Computed values

PBE gives HfTi2SiO8 (C2/m, #12) (-2% biaxial strain in the (001) plane) a distance from Si to its farthest first-shell neighbor of 1.922 Å and an ε_⊥ (normal to the (001) plane) of 2.164 %.

Measurements on unstrained MgCl2 (R-3m) find a band gap of 9.2 eV. GW (G0W0@PBE) gives α-magnesium dichloride (+1.2% biaxial strain in the (0001) plane) a calculated smallest direct gap of 7.963 eV.

Measurements on IrTe2 (C2/m) find a = 19.945, b = 3.996, c = 5.313 Å (powder XRD, on the paper's own axes). Measurements on IrTe2 (P-3m1) find a density of 10.3 g/cm³ (X-ray density). r2SCAN gives iridium ditelluride (C2/m, #12) a unit-cell parameter a of 20.06 Å, a b of 4.028 Å, a unit-cell parameter c of 5.402 Å, a density of 10.21 g/cm³, an average nearest-neighbor distance ⟨d_NN⟩ of 2.641 Å and a lattice angle β of the conventional cell of 90.39 deg.

PBEsol+D3(BJ) gives Al4S3Se3 (P2/m, #10) (remark: doubtful: it includes the strain energy of another functional's geometry) an E_f of -0.96 eV/atom.

PET-OMAD-S (machine-learned potential) gives TaW6 (Fmmm, #69) an E_f of -0.02 eV/atom.

PBE predicts that gadolinium copper oxide (I4/mmm, #139) (-0.5% uniaxial strain along [001]) has a mean strain normal to the load axis of 0.067 %.

EAM (force field) predicts that PdAu4 (C2/m, #12) (+1.5% biaxial strain in the (010) plane) has a strain energy of 4.181 meV atom⁻¹ and an average of the two in-plane principal stresses (tension taken as positive) of 2.687 GPa.

PBE+U gives Ba5V3Ni2O15 (P-3m1, #164) a net spin moment of 0.12 μB per atom.

LDA predicts that TaV2W3 (Cmmm, #65) (-1.5% uniaxial strain along [100]) has a unit-cell parameter a of 3.054 Å, a b of 4.473 Å, a unit-cell parameter c of 12.95 Å, a density of 15.66 g/cm³, an average nearest-neighbor distance ⟨d_NN⟩ of 2.602 Å and a min. V–1NN distance of 2.580 Å.

r2SCAN gives In3AsSb2 (P3m1, #156) (remark: doubtful: it includes the strain energy of another functional's geometry) an E_f of -0.27 eV/atom.

PBE+U predicts that ZnCdCu2F8 (Cmme, #67) has a net spin moment of 0.17 μB per atom.

r2SCAN gives GaBAsSb (R3m, #160) (remark: doubtful: it includes the strain energy of another functional's geometry) an E_f of 0.24 eV/atom.